DFT results

1. Sn3PbTe4 (Pm-3m, No. 221), under 1.5 GPa pressure: r2SCAN unit-cell edge length a 6.347 Å, D_calc 6.974 g cm⁻³, ⟨dNN⟩ 3.173 Å, smallest first-neighbour distance of tin 3.173 Å, longest Sn–X distance (X = first-shell neighbor) 3.173 Å, volume change -3.135 %
2. V3Ni2Ge3 (Cmcm): PBE unit-cell edge length a 3.626 Å, b 9.786 Å, unit-cell edge length c 12.38 Å
3. hexagonal ZrO, under 15 GPa pressure: r2SCAN unit-cell edge length a 5.166 Å, unit-cell edge length c 3.141 Å, D_calc 7.356 g cm⁻³, ⟨dNN⟩ 2.149 Å, smallest first-neighbour distance of zirconium 2.116 Å, longest Zr–X distance (X = first-shell neighbor) 2.216 Å
4. GaAlSTeSe (P1, No. 1): HSE06 unit-cell edge length a 6.922 Å, b 6.852 Å, unit-cell edge length c 6.907 Å, D_calc 4.119 g cm⁻³, ⟨dNN⟩ 2.337 Å
5. Ti3NbSi2 (Fmm2, No. 42): r2SCAN unit-cell edge length a 4.978 Å, b 8.663 Å, unit-cell edge length c 8.694 Å, D_calc 5.185 g cm⁻³, ⟨dNN⟩ 2.581 Å
6. MnGe2 (I4/mmm, No. 139): PBEsol unit-cell edge length a 3.201 Å, unit-cell edge length c 7.863 Å, D_calc 8.254 g cm⁻³, ⟨dNN⟩ 2.530 Å
7. MgLa2Co2 (Cmmm, No. 65): PBEsol unit-cell edge length a 3.927 Å, b 14.39 Å, unit-cell edge length c 4.038 Å, D_calc 6.114 g cm⁻³, ⟨dNN⟩ 2.681 Å, smallest first-neighbour distance of magnesium 3.057 Å
8. cubic perovskite SrFeO3 (Pm-3m, No. 221), parallel spins: PBEsol unit-cell edge length a 3.796 Å, D_calc 5.814 g cm⁻³, ⟨dNN⟩ 2.055 Å; vs expt.: SrFeO3 (Pm-3m): a = 3.85 Å; SrFeO3 (perovskite, Pm-3m): density 5.488 g/cm³ (from unit-cell volume)
9. Pt2Al (P6_3/mmc, No. 194): r2SCAN unit-cell edge length a 4.294 Å, unit-cell edge length c 5.538 Å, D_calc 15.66 g cm⁻³, ⟨dNN⟩ 2.576 Å
10. Sr3MoO6 (P2_1/c, No. 14): r2SCAN unit-cell edge length a 5.822 Å, b 6.078 Å, unit-cell edge length c 10.17 Å, D_calc 5.112 g cm⁻³, ⟨dNN⟩ 2.092 Å, conventional unit-cell parameter β 124.8 degrees
11. Ta5CN4 (R-3m, No. 166), under 4.5 GPa pressure: r2SCAN unit-cell edge length a 3.115 Å, unit-cell edge length c 37.94 Å, D_calc 15.20 g cm⁻³, ⟨dNN⟩ 2.178 Å, smallest first-neighbour distance of tantalum 2.157 Å, longest Ta–X distance (X = first-shell neighbor) 2.270 Å
12. Ca3SiO (Imma, No. 74), -2% uniaxial strain parallel to [100]: HSE06 unit-cell edge length a 6.521 Å, b 9.442 Å, unit-cell edge length c 6.704 Å, D_calc 2.644 g cm⁻³, ⟨dNN⟩ 2.500 Å, smallest first-neighbour distance of silicon 3.090 Å; vs expt.: Ca3SiO (Imma): a = 6.668, b = 9.43, c = 6.668 Å (single crystal, 295 K, single-crystal XRD, on the paper's own axes)
13. Zr3TiSe4 (Fdd2, No. 43), -0.8% biaxial strain parallel to (100): r2SCAN unit-cell edge length a 12.26 Å, b 14.43 Å, unit-cell edge length c 6.963 Å, D_calc 6.873 g cm⁻³, ⟨dNN⟩ 2.687 Å, smallest first-neighbour distance of selenium 2.664 Å
14. ZrTi2PdSi4 (Pm, No. 6), +1.6% biaxial strain parallel to (010): r2SCAN unit-cell edge length a 5.253 Å, b 3.649 Å, unit-cell edge length c 6.639 Å, D_calc 5.311 g cm⁻³, ⟨dNN⟩ 2.537 Å, smallest first-neighbour distance of titanium 2.571 Å
15. C12H10CuN12 (P-1, No. 2): r2SCAN+D3(BJ) unit-cell edge length a 6.249 Å, b 7.074 Å, unit-cell edge length c 9.211 Å, D_calc 1.768 g cm⁻³, ⟨dNN⟩ 1.168 Å
16. Cd3ZnS2Te2 (R3m): HSE06 unit-cell edge length a 4.324 Å, unit-cell edge length c 42.45 Å, D_calc 5.232 g cm⁻³, ⟨dNN⟩ 2.549 Å, smallest first-neighbour distance of cadmium 2.533 Å, longest Cd–X distance (X = first-shell neighbor) 2.835 Å
17. AsCl3 (R-3), at 8 GPa: HSE06+D3 unit-cell edge length a 5.900 Å, unit-cell edge length c 16.98 Å, D_calc 3.528 g cm⁻³, ⟨dNN⟩ 2.211 Å, smallest first-neighbour distance of chlorine 2.211 Å, longest Cl–X distance (X = first-shell neighbor) 2.211 Å
18. TaNb2MoW12 (Fmmm, No. 69): r2SCAN unit-cell edge length a 6.370 Å, b 9.042 Å, unit-cell edge length c 18.01 Å, D_calc 17.09 g cm⁻³, ⟨dNN⟩ 2.742 Å, smallest first-neighbour distance of tantalum 2.765 Å
19. Ru6In5Sn (Cmmm, No. 65), +2% biaxial strain parallel to (001): r2SCAN unit-cell edge length a 4.624 Å, b 13.88 Å, unit-cell edge length c 6.288 Å, D_calc 10.69 g cm⁻³, ⟨dNN⟩ 2.774 Å, smallest first-neighbour distance of tin 2.758 Å
20. hexagonal SrNiO3: HSE06 unit-cell edge length a 5.392 Å, unit-cell edge length c 4.738 Å, D_calc 5.410 g cm⁻³, ⟨dNN⟩ 2.020 Å, smallest first-neighbour distance of nickel 1.851 Å, longest Ni–X distance (X = first-shell neighbor) 1.851 Å; vs expt.: a = 5.355, c = 4.86 Å
21. Mg4SiGe3P2As6 (P1, No. 1), +0.75% uniaxial strain parallel to [001]: r2SCAN unit-cell edge length a 6.809 Å, b 6.847 Å, unit-cell edge length c 8.401 Å, D_calc 3.747 g cm⁻³, ⟨dNN⟩ 2.404 Å, smallest first-neighbour distance of arsenic 2.357 Å
22. SnWS2Se2 (Pm), at 4 GPa: r2SCAN+rVV10 unit-cell edge length a 5.479 Å, b 3.473 Å, unit-cell edge length c 6.609 Å, D_calc 6.934 g cm⁻³, ⟨dNN⟩ 2.463 Å, avg. NN distance at the W site (6 neighbors) 2.468 Å
23. MnIr3Al2 (P-3m1, No. 164), under 10 GPa pressure: PBEsol unit-cell edge length a 4.182 Å, unit-cell edge length c 5.125 Å, D_calc 14.66 g cm⁻³, ⟨dNN⟩ 2.552 Å, smallest first-neighbour distance of manganese 2.562 Å, longest Mn–X distance (X = first-shell neighbor) 2.568 Å
24. Na3LuCl6 (R-3): PBEsol unit-cell edge length a 7.000 Å, unit-cell edge length c 18.12 Å, D_calc 2.958 g cm⁻³, ⟨dNN⟩ 2.628 Å